Calculations on Ge7Si3 (R3m) with DFT (PBEsol) yield a formation energy of 0.02 eV/atom.
Calculations on SrPbTi2O6 (Pmm2) with r2SCAN meta-GGA (remark: doubtful) yield a hole mass (harmonic mean over directions) of 0.979 m_e.
With DFT (PBE), we obtain for Cu2CdSnO4 (C2/m) (under biaxial strain of +1.5% in the (001) plane, other dimensions fixed) an energy relative to the unstrained cell of 5.121 meV/atom and a mean in-plane stress, positive in tension of 4.232 GPa.
With SevenNet-l3i5+D3(BJ) (machine-learned potential), we obtain for In2AlAsSb2 (P3m1) (pressure: 6 GPa) a volume of 28.1 Å³/atom.
With MACE-MPA-0 (machine-learned potential), we obtain for NbMoPt4Si6 (Pm) a formation energy of -0.63 eV/atom.
Calculations on YbMg2SbBi (P3m1) with DFT (PBE) yield a volume of 29.3 Å³/atom.
With LAK, we obtain for a freestanding sheet of HfZrTiSe6 (strained +0.75% along both in-plane axes) an ionization energy of 6.01 eV.
Calculations on HfTa3C4 (Pm-3m) (+3% biaxial strain in the (111) plane) with DFT (PBEsol) yield a density of states within about 0.2 eV of the Fermi level of 0.297 states/eV per atom.
With PBE+D3, we obtain for BiSbSeTe2 (C2/m) (-3% biaxial strain parallel to (100)) an energy relative to the unstrained cell of 14.77 meV/atom and a mean in-plane stress, positive in tension of -2.501 GPa.
Calculations on SiGe (P3m1) with DFT (PBE) yield a volume of 22.0 Å³/atom.
With DFT (PBE), we obtain for Pb2Ti2P3Cl3 (P-6m2) (at 1.5 GPa) a volume of 20.6 Å³/atom.
With DFT (PBE), we obtain for HfNbC2 (R-3m) a density of states within about 0.4 eV of the Fermi level of 0.312 states/eV per atom.
With SevenNet-0 (machine-learned potential), we obtain for KVS2 (R3m) an elastic constant C44 of 24.59 GPa, a Poisson's ratio (Hill average) of 0.309, a longitudinal speed of sound in a polycrystal of 5.128 km/s, a transverse speed of sound in a polycrystal of 2.698 km/s and an elastic Debye temperature of 326.4 K.
With PET-MAD-S 1.6 (machine-learned potential), we obtain for Sr2TiNbO6 (P4/mmm) (+2.4% biaxial strain parallel to (100)) an energy relative to the unstrained cell of 14.83 meV/atom and a mean in-plane stress, positive in tension of 7.550 GPa.
With GLLB-SC, we obtain for KInTe2 (I4/mcm) a mean electron effective mass of 0.32 m_e.
With DFT (PBEsol), we obtain for CuPt-ordered GaAlAs2 (R3m) a formation energy of -0.37 eV/atom.
Calculations on CdZnTe2 (P3m1) with DFT-LDA yield a volume of 30.4 Å³/atom.
With mBJ, we obtain for Cs2NaFeF6 (Fm-3m) (-4.5% biaxial strain in the (001) plane) a net magnetic moment of 0.50 μB/atom.
With DFT (PBEsol), we obtain for GaB2N2P (P3m1) (pressure: 4 GPa) a change in volume of -1.831 %.
With PBE+D3, we obtain for HP3-silicon disulfide an energy relative to the Ibam structure of 13.22 meV/atom.
Calculations on Cu (Fm-3m) (at 10 GPa) with rSCAN yield a volume of 10.9 Å³/atom. Measurements on Cu (Fm-3m) at ambient pressure find a volume of 11.81 Å³/atom (diffraction).
Calculations on SnSi5C6 (Cm) (+0.75% uniaxial strain parallel to [001]) with SevenNet-l3i5 (machine-learned potential) yield an energy relative to the unstrained cell of 0.792 meV/atom and a uniaxial stress, positive in tension of 2.966 GPa.
Calculations on In2GaAl3N6 (Cm) (under biaxial strain of +1.5% in the (001) plane, other dimensions fixed) with PET-OMat-S (machine-learned potential) yield an energy relative to the unstrained cell of 6.329 meV/atom and a mean in-plane stress, positive in tension of 5.234 GPa.
With DFT (PBE), we obtain for InPS4 (I-4) a lowest optical phonon at the zone centre (negative if imaginary) of 76.37 cm⁻¹, a mean electronic relative permittivity of 5.356, a long-wavelength refractive index (mean over directions) of 2.314 and a birefringence (extraordinary less ordinary index) of 0.084. As measured, InPS4 (I-4) has a refractive index of 2.4253 (at 508.6 nm, in the basal plane).